[r²SCAN] CdIn10S16 (space group P-4m2), no spin: compression modulus = 61 GPa
[r²SCAN] monoclinic Nb5HfC6 (space group C2/m): compression modulus = 301 GPa
[r²SCAN] cubic PtFe3 (space group Fm-3m): compression modulus = 199 GPa
[r²SCAN+rVV10] tetragonal In2Sr3 (space group I4/mmm): compression modulus = 24 GPa
[r²SCAN] cubic ZrAg3Te4 (space group P-43m): compression modulus = 16 GPa
[r²SCAN] tetragonal SnCdAg2Te4 (space group I-42m): compression modulus = 41 GPa
[r²SCAN] Au (space group Fm-3m): compression modulus = 154 GPa [lab value: bulk modulus = 173 GPa]
[r²SCAN] cubic TlZr3C (space group Pm-3m), nonmagnetic calculation: compression modulus = 140 GPa
[r²SCAN+rVV10] cubic PtSbTe (space group P2_13): compression modulus = 105 GPa
[r²SCAN+rVV10] rhombohedral Bi2Sb2Te3Se3 (space group R3m): compression modulus = 32 GPa
[r²SCAN] tetragonal Ni2CoSc4 (space group I4/mmm): compression modulus = 85 GPa
[r²SCAN] tetragonal GaIr2SrSi (space group P4/nmm): compression modulus = 146 GPa
[r²SCAN+rVV10] orthorhombic VCdO3Cl (space group Pnma): compression modulus = 54 GPa
[r²SCAN] orthorhombic TaSi (space group Pnma): compression modulus = 213 GPa
[r²SCAN] rhombohedral BiSbSeBr (space group R-3m): compression modulus = 16 GPa
[r²SCAN+rVV10] trigonal ordered CdTe0.75S0.25 (space group P3m1): compression modulus = 46 GPa
[r²SCAN] orthorhombic AgY3N (space group Imma): compression modulus = 90 GPa
[r²SCAN+rVV10] orthorhombic Li2GeTe3 (space group Cmc2_1): compression modulus = 25 GPa
[r²SCAN] hexagonal ZrHf2O (space group P6_3/mmc): compression modulus = 144 GPa
[r²SCAN] AcPt2In4 (space group Pnma): compression modulus = 92 GPa
[r²SCAN] inverse spinel SnZn2O4 (space group Imma): compression modulus = 163 GPa [lab value: SnZn2O4 (inverse cubic spinel, Fd-3m): bulk modulus = 150 GPa (300 K, high-pressure synchrotron powder XRD)]
[DFT-LDA] tetragonal Bi3In5 (space group I4/mcm): compression modulus = 52 GPa
[r²SCAN] SrLaO2(O2) (space group Cm): compression modulus = 67 GPa
[r²SCAN+D4] La4Rh2Br3 (space group R-3m): compression modulus = 30 GPa